First-principles data

Calculations on Hf5Sn3B4N4 in Cm with r²SCAN yield a theoretical band gap of 0.00 eV.

With r²SCAN, we obtain for a neutral Bi vacancy (VBi) in K2AcBiSe4 in P2/m (32-atom cell) a net spin moment of the cell of 3 μB and a largest spin moment on one atom of 0.303 μB.

With LDA, we obtain for the (110) face of orthorhombic ruthenium diboride (4.9 Å film) a work function of 5.53 eV.

With r²SCAN, we obtain for Gd substituting for Nb in NbO in Pm-3m (1 in 12) (remark: doubtful) a substitution energy of -0.17 eV.

With r²SCAN, we obtain for Ta substituting for V in VCuAl in P4/nmm (1 in 8) a lattice constant a of 3.097 Å, a lattice constant c of 8.443 Å, a mean distance from the doped site to its 14 nearest neighbours of 2.809 Å and a change in volume per atom of 2.056 %.

Calculations on a neutral Tl vacancy (VTl) in Fr2NaTlF6 in Fm-3m (40-atom cell) with HSE06 (remark: doubtful: the cell's symmetry or starting geometry may have kept it from a lower structure) yield a theoretical gap between filled and empty levels of 0.133 eV and a largest spin moment on one atom of 0.386 μB.

Calculations on the (100) face of SrAgGe3 in I4mm (4.5 Å film) with r²SCAN (remark: doubtful) yield a density of states within about 0.2 eV of the Fermi level of 0.550 states/eV per atom.

Calculations on the (11-20) face of SrPt2Si in P6222 (10.3 Å film) with r²SCAN yield a theoretical band gap of 0.00 eV.

With GGA-PBEsol, we obtain for the (11-20) face of ordered Sr0.5Ca0.5Si2 in P-3m1 (3.9 Å film) a work function of 3.89 eV.

With TPSS, we obtain for the (100) face of Al6AsSb5 in C2 (6.4 Å film) an electron affinity of 4.91 eV.

Calculations on Pb replacing Si (PbSi) (4-fold site) in Sr2MgPd4Si3 in P-4m2 (1 in 12) with GGA-PBEsol yield a density of states within about 0.4 eV of the Fermi level of 0.512 states/eV per atom.

Calculations on the (001) face of LaY4P5 in Immm (10.0 Å film) with r²SCAN yield a theoretical band gap of 0.00 eV.

With optB88-vdW, we obtain for a neutral Te vacancy (site 2 of 5) in La2Te5 in Cmcm (28-atom cell, La-rich) (remark: doubtful: it includes the strain energy of another functional's geometry) a formation energy of 1.48 eV.

With r²SCAN, we obtain for the (10-10) face of SrPt2Ge in P63/mmc (3.8 Å film) a mean distance to the nearest neighbour of 2.665 Å, a distance between the film's outermost nuclei of 2.599 Å and a shortest distance between two atoms of 2.548 Å.

Calculations on NbWPd2Si2 in P21/m with r²SCAN yield a lattice constant a of 6.451 Å, a lattice constant b of 3.677 Å, a lattice constant c of 7.455 Å, a density of 10.25 g/cm³, a mean distance to the nearest neighbour of 2.469 Å and a β of the conventional cell of 90.88 °.

With GGA-PBEsol, we obtain for the (010) face of MgPb2SSe2 in Imm2 (8.8 Å film) an ionization potential of 4.24 eV.

Calculations on MnCo4Ni4 in I4/mmm with PET-OMat-S (machine-learned potential) yield a formation energy of -0.01 eV/atom.

With HSE06+D3(BJ), we obtain for P replacing Te (PTe) (site 6 of 7) in ordered Zr0.75Ti0.25Se0.25Te1.75 in P3m1 (1 in 21) a substitution energy of 0.89 eV.

Calculations on Fe2Pt2Ni3 in I4/mmm with PBEsol+DMFT yield a largest lasting moment of a d shell in the paramagnet of 2.143 μB and a largest instantaneous moment of a d shell of 2.584 μB.

Calculations on the (010) surface of InAl2Sb3 in Cc (20.0 Å film) with HSE06 yield a theoretical band gap of 1.26 eV.

With PET-MAD-S 1.6 (machine-learned potential), we obtain for a neutral Zn vacancy (VZn) (next to 8 La, 2 Pt and 4 Zn) in La6PtZn5 in C2/m (36-atom cell, from the pure elements) a formation energy of 0.93 eV.

With HSE03, we obtain for the (110) face of IrGe in Pnma (4.5 Å film) a theoretical band gap of 0.00 eV. In experiments on bulk IrGe (B13, MnP type, Pnma), the band gap is 0 eV (a metal, no gap).

Calculations on the (101) face of scheelite-type scandium vanadate in I41/a (8.8 Å film) with HISS yield a theoretical band gap of 5.12 eV. When bulk ScVO4 (I41/amd) is measured, the optical gap is 3.49 eV (77 K, lowest band of the luminescence excitation spectrum).

With rVV10, we obtain for the (110) face of InNiGe in F-43m (10.4 Å film) a density of states within about 0.2 eV of the Fermi level of 0.494 states/eV per atom.

With r2SCAN+rVV10, we obtain for HfCo2Al5 in I4/mmm a density of states within about 0.4 eV of the Fermi level of 0.393 states/eV per atom.

Calculations on a neutral Pd vacancy (VPd) in Ti6IrPd in Pm-3 (32-atom cell, from the pure elements) with rev-vdW-DF2 (remark: doubtful: it includes the strain energy of another functional's geometry) yield a formation energy of 4.26 eV.

With LDA, we obtain for the (110) face of Heusler MgPd2Sb (9.1 Å film) (remark: doubtful) a density of states within about 0.2 eV of the Fermi level of 0.339 states/eV per atom.

Calculations on Ge replacing N (GeN) in magnesium cyanamide in R-3m (1 in 32) with r²SCAN yield a substitution energy of 6.77 eV.

With GGA-PBEsol, we obtain for a neutral Zn vacancy (site 2 of 6) in CdZn3O4 in Pm (32-atom cell, from the pure elements) a formation energy of 5.36 eV.

Calculations on CrSb3S8 in R-3m with LDA (remark: doubtful: the run may have ended in a false, metastable or unconverged electronic or spin state) yield a largest spin moment on one atom of 0.000 μB.

With CHGNet 0.3.0 (machine-learned potential), we obtain for PtZn3 in I4/mmm a volume of 14.7 Å³/atom.

Calculations on Sc replacing Bi (ScBi) (6-fold site) in bismuth dioxide in P-1 (1 in 12) with rMS-RPBEl (remark: doubtful: it includes the strain energy of another functional's geometry) yield a substitution energy of -3.78 eV.